DFT results

* BaAu3Bi3 (P63/m), (0001) surface, 9.6 Å film: HSE06 calculated band gap 0.0 eV
* SrAlSiH (P3m1): HLE17 calculated band gap 1.3 eV [experiment: band gap = 0.63 eV (powder, optical absorption)]
* PbSiGe<sub>2</sub> (Amm2): HSE06 calculated band gap 0.0 eV
* Ba<sub>3</sub>NiRu<sub>2</sub>Ir<sub>3</sub>As<sub>6</sub> (F222): HSE06 calculated band gap 0.0 eV
* Co<sub>2</sub>PdNi<sub>2</sub> (R-3m), (10-11)-oriented surface, 4.4 Å slab: PBEsol calculated band gap 0.0 eV
* Ag<sub>2</sub>TlAsS<sub>4</sub> (I222): r2SCAN calculated band gap 0.9 eV
* MgCd2STe2 (P3m1), (11-20) surface, 11.0 Å film: LDA calculated band gap 1.5 eV
* Y<sub>4</sub>N<sub>3</sub> (R-3m): r2SCAN+D3(BJ)-ATM calculated band gap 0.0 eV